## trigonal titanium molybdenum niobium sulfide (TiMo2NbS8) (space group P3m1)
r²SCAN+rVV10 results
density of states within about 0.4 eV of the Fermi level: 0.277 states/eV per atom

## L21 Ni2MnGa
DFT-PBEsol results
remark: doubtful: it includes the strain energy of another functional's geometry
energy of formation: -0.26 eV per atom
measured: formation enthalpy = -119 kJ/mol (give or take 0.04, by high-temperature direct reaction calorimetry)